Calculated properties

With PBE, we obtain for the (11-20) AlGaN2 surface (space group No. 156) (6.3 Å thick layer) an ionisation energy of 5.83 eV. With PBE, we obtain for neutral antisite indium on the gallium sublattice (site 1 of 3) in InGaAs2 (space group No. 1) (supercell of 24 atoms) a calculated E_gap (HOMO-LUMO) of 0.000 eV. Calculations on Si2GeN4 (space group No. 11) with PBE yield a unit-cell parameter a of 7.791 Å, a b-axis lattice constant of 2.984 Å, a lattice parameter c of 7.823 Å, a crystal density of 3.883 g/cc, a ⟨d_NN⟩ of 1.757 Å and a conventional-cell β of 119.6 deg. Calculations on the (11-20) Al2PAs surface (space group No. 160) (13.8 Å thick layer) with PBEsol+D3(BJ) yield an ionisation energy of 5.40 eV. Experimentally, MgTiO3 (R-3) has a band gap of 3.7 eV (298 K). With PBEsol, we obtain for ilmenite MgTiO3 a calculated E_g of 3.47 eV. Calculations on YCo3Ni2 (space group No. 65) with MACE-MPA-0 (machine-learned potential) yield an average volume per atom of 13.8 Å3/atom. Calculations on the (010) GaAl2Sb3 surface (space group No. 44) (13.2 Å thick layer) with HSE06@PBE yield a calculated E_g of 1.09 eV. With PBEsol, we obtain for the neutral indium vacancy (next to 3 As and 1 Sb) in In2GaAsSb2 (space group No. 31) (24-atom supercell, elemental reference states) (remark: doubtful) a formation energy of 2.72 eV. Calculations on the (100) Nb2CN surface (space group No. 12) (20.0 Å thick layer) with PBE yield a surface energy of 1.31 J m-2. With PBEsol, we obtain for the neutral gallium vacancy in Ga2NAs (space group No. 115) (32-atom supercell, elemental reference states) a formation energy of 1.36 eV. With revPBE, we obtain for the (100) tetragonal HfO2 surface (8.9 Å thick layer) an ionisation energy of 4.90 eV. In experiments on bulk MgTe (F-43m), the band gap is 3.5 eV (quoted in the Experimental column of Table 1). Calculations on the (110) zinc-blende MgTe surface (20.7 Å thick layer) with PBE yield a calculated E_g of 2.43 eV. With PBE, we obtain for Cd5Hg2ZnSe8 (space group No. 1) a calculated E_gap (HOMO-LUMO) of 0.197 eV. Calculations on InAl2P3 (space group No. 156) with PBEsol yield a calculated E_g of 0.00 eV. Measurements on CsPbCl3 (Pm-3m) find a volume of 35.22 Å³/atom (diffraction). With r²SCAN, we obtain for cubic perovskite CsPbCl3 an average volume per atom of 36.5 Å3/atom. Calculations on tellurium on the chlorine site in H4CoO2Cl2 (space group No. 12) (25% Te substitution) with r²SCAN yield a unit-cell parameter a of 7.808 Å, a b-axis lattice constant of 8.738 Å, a lattice parameter c of 3.529 Å, an average distance from the impurity site to the 2 nearest atoms of 2.301 Å and a change in average atomic volume of 9.178 %.